r2SCAN+rVV10 predicts that orthorhombic PdCs2As2 [Cmcm] has a mass density of 5.23 g cm⁻³, an energy relative to competing phases of -73 meV atom⁻¹ and a cohesion energy of 3.08 eV per atom.

r2SCAN+rVV10 gives chalcopyrite ZGP an atomic volume of 19.7 A^3/atom. In the lab, it shows a volume of 20.05 Å³/atom (diffraction).

r2SCAN predicts that monoclinic Cs2SiB4O9 [C2] has an atomic volume of 14.2 A^3/atom.

HSE06 gives orthorhombic ZnCd4O5 [Cmc21] a formation energy of -1.12 eV per atom.